Ga2AlNAs2 [Cm] was studied in vdW-DF-cx, where its volume equals 19 Å³/atom.

CoFe [Amm2, No. 38] (+2.4% (100) biaxial strain, out-of-plane dimension fixed) was studied in DFT (PBEsol), where its density of states within about 0.2 eV of the Fermi level equals 0.920 states/eV per atom, its spin polarisation near the Fermi level equals -64.19 %, its largest spin moment on one atom equals 2.674 μB and its mean in-plane stress, positive in tension equals 10.89 GPa. Experimentally, unstrained CoFe (Pm-3m) has an ordered moment of 2.8 μB (for Fe, ordered alloy, approximate, neutron diffraction and magnetization).

ZrTe2 [P-3m1] (+2.25% biaxial strain in the (0001) plane, other dimensions held) was studied in DFT (LDA), where its calculated band gap equals 0.0 eV.

Within DFT (PBE), Ta3Nb2VN6 [Pm] (-2% biaxial strain in the (100) plane) is found to have a lattice constant a of 5.880 Å, a lattice constant b of 2.874 Å, a lattice constant c of 7.481 Å, a density of 11.59 g/cm³, a mean distance to the nearest neighbour of 2.151 Å and a shortest distance from Nb to its first shell of neighbours of 2.158 Å.

Within DFT (LDA), InGaSe2 [P-3m1] (+2.4% biaxial strain in the (0001) plane, other dimensions held) is found to have a calculated band gap of 0.0 eV.

Within DFT (PBEsol), CuAu-ordered Ga2PAs [P-4m2, No. 115] (uniaxially strained by -0.5% along [001]) (remark: doubtful) is found to have a mean electronic relative permittivity of 12.19.

Within DFT (PBE), Mo2W3N5 [P-6m2, No. 187] is found to have a density of 13.09 g/cm³, a mean distance to the nearest neighbour of 2.182 Å, a lattice constant a of 2.870 Å, a lattice constant c of 14.46 Å and a mean distance from the Mo site to its 6 nearest neighbours of 2.212 Å.

KScMo2O8 [P-3m1, No. 164] (at p = 1.5 GPa) was studied in WC, where its calculated smallest direct gap equals 3.463 eV.

Within DFT (PBE), cubic SrTiO3 (+1% (110) biaxial strain) is found to have a volume of 12 Å³/atom. Experimentally, unstrained SrTiO3 (Pm-3m) has a volume of 11.91 Å³/atom (diffraction).

Within DFT (r2SCAN), a 2D sheet of Mo2SSe3 (remark: doubtful) is found to have an ionization energy of 5.5 eV.

Within HSE06@PBE, 6H-ZnS (-4.5% (0001) biaxial strain, out-of-plane dimension fixed) is found to have a calculated band gap of 3.5 eV. When unstrained ZnS (6H, P63mc) is measured, the band gap is 3.84 eV.

FeCoNi2 [F-43m, No. 216] was studied in MACE-MPA-0 (machine-learned potential), where its lowest optical phonon at the zone centre (negative if imaginary) equals 179.9 cm⁻¹.